Simulation summary

Q: What does PET-OMAD-S+D3(BJ) (machine-learned potential) give for MgCd5S6 (P3m1, trigonal)?
A: The V/N is 24 Å³/atom.

Q: What does DFT (PBE) give for ordered Cd0.5Hg0.5S0.5Se0.5 (R3m, rhombohedral)?
A: The lowest q = 0 optical phonon frequency ν_opt (minus sign if imaginary) is 28.74 cm^-1.

Q: What does DFT (PBEsol) give for spinel CdIn2S4?
A: The unit-cell parameter a is 10.86 angstrom, the crystal density is 4.883 g/cc and the mean distance to the closest neighbouring atom is 2.552 angstrom.
Experimentally, CdIn2S4 (Fd-3m) has a = 10.797 Å (spinel) and a density of 5 g/cm³.

Q: What does DFT (r2SCAN) give for Cu (Fm-3m, cubic)?
A: The V/N is 11 Å³/atom.
Experiment gives Cu (Fm-3m) a volume of 11.60 Å³/atom (diffraction).

Q: What does MACE-MPA-0+D3(BJ) (machine-learned potential) give for ordered SnS1.5Se0.5 (Cm, monoclinic) (+0.75% isotropic strain within the (100) plane)?
A: The V/N is 23 Å³/atom.

Task: estimate the SevenNet-l3i5 (machine-learned potential) result for ZrO2 (Pca2_1, orthorhombic).
Answer: V/N 12 Å³/atom
Measurements on it find a volume of 11.28 Å³/atom (diffraction).

Q: What does DFT (PBEsol) give for ordered Cs0.75Rb0.25 (Fm-3m, cubic) (+2% biaxial (111) strain at constant perpendicular cell length)?
A: The mean distance to the closest neighbouring atom is 5.089 angstrom, the d_min(Cs–first shell) is 5.087 angstrom and the maximum distance from Cs to its first-shell neighbors is 5.184 angstrom.

Q: What does DFT (PBE) give for Zr3Te2S (R32, rhombohedral) (-0.8% isotropic strain within the (0001) plane)?
A: The energy relative to the unstrained structure is 1.540 meV per atom and the ⟨σ_∥⟩ (tension positive) is -1.220 GPa.

Task: estimate the DFT (PBEsol) result for ordered MoSi0.5Ge1.5 (Pm, monoclinic) (+2% isotropic strain within the (001) plane).
Answer: density of electronic states g(E) within roughly 0.4 eV on either side of the Fermi level 0.137 states/eV per atom, energy relative to the unstrained structure 13.09 meV per atom and ⟨σ_∥⟩ (tension positive) 6.859 GPa

Task: estimate the PET-MAD-S 1.6 (machine-learned potential) result for HfTaPtZn (P4mm, tetragonal).
Answer: second-order elastic constant C11 134.1 GPa, second-order elastic constant C12 210.0 GPa, second-order elastic constant C13 140.4 GPa, second-order elastic constant C33 208.8 GPa and second-order elastic constant C44 35.73 GPa

Task: estimate the DFT (PBEsol) result for ordered ZnS0.5Se0.5 (P-4m2, tetragonal) (ε_[100] = -0.5%, uniaxial).
Answer: lowest q = 0 optical phonon frequency ν_opt (minus sign if imaginary) 69.57 cm^-1

Task: estimate the revPBE result for InLi7O4 (C2/m, monoclinic) (remark: doubtful: it includes the strain energy of another functional's geometry).
Answer: formation energy -1.3 eV/atom